Calculations on a neutral N interstitial in HfZrTi4N6 (P3m1) (48-atom cell) with MS-PBEl yield a DOS near EF (about ±0.4 eV) of 0.361 states/eV per atom. With HSE06, we obtain for a Ga_{Si} center (9-fold site) in LaNi6Si4 (P-6m2) (site fraction 1/12) a substitutional energy of 0.65 eV. With r2SCAN, we obtain for ScIn3Ga2Al4N10 (C2) a CBM effective mass of 0.26 m_0. Calculations on a neutral Mg vacancy in Mg2Au9 (P-1) (33-atom cell) with HSE06 yield a DOS near EF (about ±0.4 eV) of 0.223 states/eV per atom. Calculations on a Mn3Au4(110) slab (I4/mmm) (7.0 Å thin film) with PBEsol (remark: not the ground state) yield an E_surf of 1.20 J/m^2. With PBEsol, we obtain for a V_{Zr}^{0} center in a sheet of ZrBrCl (periodic cell with 36 atoms) a VBM depth below vacuum of 4.55 eV. With PBEsol, we obtain for an AgCu7(100) slab (I4/mmm) (3.7 Å thin film) a vacuum work function of 4.69 eV. With r2SCAN, we obtain for ordered Cd0.4Zn0.6Se (R3m) a volume per atom of 25.1 Å3/atom. With r2SCAN, we obtain for a β-CsBiS2(001) slab (P21/c) (7.2 Å thin film) a VBM depth below vacuum of 4.57 eV. Calculations on a Ti_{Hf} center in Hf2CoNi (P4/mmm) (site fraction 1/16) with r2SCAN yield a DOS near EF (about ±0.4 eV) of 0.940 states/eV per atom. In the lab, undoped TiO2 (anatase, I41/amd) shows a band gap of 3.2 eV. With GW (G0W0 from r2SCAN), we obtain for a Pd_{Ti} center in anatase (TiO2) (doped with 25% palladium) a calculated largest gap near EF of 2.518 eV and a calculated E_LUMO − E_HOMO of 2.518 eV. Calculations on CoCu4Al2 (R-3m) with PBEsol+DMFT yield a largest screened d-shell local moment in the paramagnetic phase of 0.305 μ_B and a largest equal-time local magnetic moment of any d shell of 1.389 μ_B. Calculations on Hf5ZrZn2O2 (Amm2) with MACE-MPA-0 (machine-learned potential) yield a Hill-averaged shear modulus GH of 66.23 GPa, a polycrystalline Young's modulus (Hill) of 175.0 GPa, a highest zone-center phonon frequency of the computed cell of 366.5 cm-1, a ΔH_mix relative to Zr3ZnO (Cmcm) and Hf3ZnO (Cmcm) of -8.035 meV atom⁻¹, a Poisson's ratio (Hill) of 0.321 and an isotropic aggregate VP of 4.657 km/s. With BEEF-vdW, we obtain for a Sn_{Ge} center in A15 V3Ge (Pm-3n) (site fraction 1/8) a substitutional energy of 1.17 eV. Calculations on a Bi_{S} center (site 4 of 4) in Ta2WVS8 (P-6m2) (site fraction 1/24) with LDA yield a DOS near EF (about ±0.4 eV) of 0.641 states/eV per atom, a spin polarization P close to the Fermi level of -2.14 % and a largest atomic spin magnetic moment of 0.526 μ_B. Calculations on an Al_{i}^{0} center in CoPt2Al4 (R-3m) (periodic cell with 28 atoms) with PBEsol yield a DOS near EF (about ±0.4 eV) of 0.340 states/eV per atom, a spin polarization P close to the Fermi level of 0.82 %, a cell spin magnetic moment of 0.532 μ_B and a largest atomic spin magnetic moment of 0.495 μ_B. Calculations on a neutral Ti-on-Co antisite (6-fold site) in Co2TiO4 (Imma) (28-atom cell, from the pure elements) with PBEsol (remark: not the ground state) yield an E_form of -5.74 eV. With r2SCAN, we obtain for an Y6C2NTe3(010) slab (C2/m) (16.9 Å thin film) an average nearest-neighbour interatomic distance of 2.594 Å, a slab thickness between the outermost nuclei of 16.32 Å and a closest atom–atom distance of 2.295 Å. With LDA, we obtain for the (110) surface of Ba2Ca3Ag2 (C2/m) (12.6 Å film) (remark: doubtful: it includes the strain energy of another functional's geometry) an E_surf of 0.60 J/m^2. Calculations on a V_{In}^{0} center (site 3 of 4) in In6N5As (Cm) (36-atom cell, chemical potentials of the pure elements) with OFR2 (remark: doubtful: it includes the strain energy of another functional's geometry) yield an E_form of 2.13 eV. Calculations on Na2AgSbBr6 (R3) with DD-RSH-CAM yield a calculated largest gap near EF of 3.688 eV and a calculated E_LUMO − E_HOMO of 3.688 eV. Calculations on Hf5In (P-62m) with HSE12 yield a calculated band gap of 0.00 eV. Calculations on a H_{i}^{0} center in Ba2TiSnO6 (Fm-3m) (periodic cell with 40 atoms) with PBEsol (remark: doubtful: the moment doesn't fit the electron count, so bands are partly filled on this k-mesh) yield a cell spin magnetic moment of 0.780 μ_B and a largest atomic spin magnetic moment of 0.190 μ_B. Calculations on Cu4Ni2SiGeO10 (Cm) with PBEsol yield a DOS near EF (about ±0.4 eV) of 0.317 states/eV per atom, a spin polarization P close to the Fermi level of -10.84 % and a largest atomic spin magnetic moment of 1.537 μ_B. Calculations on a neutral Au vacancy in Rb3K2AuBi2 (R-3m) (32-atom cell, from the pure elements) with r2SCAN yield an E_form of 1.35 eV. Calculations on a Sr2Sc2O5(010) slab (C2/m) (4.1 Å thin film) with HSE06 yield an E_surf of 0.97 J/m^2. Calculations on a N_{O} center (site 1 of 2) in tavorite-type FeSO4F (C2/c) (site fraction 1/16) with B3PW91 (remark: not the ground state) yield a calculated largest gap near EF of 2.639 eV, a calculated E_LUMO − E_HOMO of 2.639 eV, a cell spin magnetic moment of 19 μ_B and a largest atomic spin magnetic moment of 4.289 μ_B. Calculations on a slab model of the (101) surface of Ta3WRu2 (around 9 Å thick, {310} surface in the parent cubic setting, substitutional Cu on the outermost Ru sites) with HSE03 yield a vacuum work function of 4.58 eV. Calculations on an Al_{Ge} center (site 2 of 4) in Sn3Ge4S3Se4 (Cm) (site fraction 1/12) with SevenNet-l3i5 (machine-learned potential) (remark: doubtful: it relaxed to a cell whose proportions differ from the given one's by over 8%) yield a substitutional energy of -0.65 eV. With SevenNet-0 (machine-learned potential), we obtain for Cs2GeSeTe (P21/m) a bulk modulus K of 8 GPa. With r2SCAN+D3(BJ), we obtain for InGa3Al2N6 (Pmm2) (remark: doubtful: it includes the strain energy of another functional's geometry) a formation energy per atom of -0.89 eV/atom. Calculations on HfZr2TiN2 (Amm2) with PBEsol yield a DOS near EF (about ±0.4 eV) of 0.520 states/eV per atom.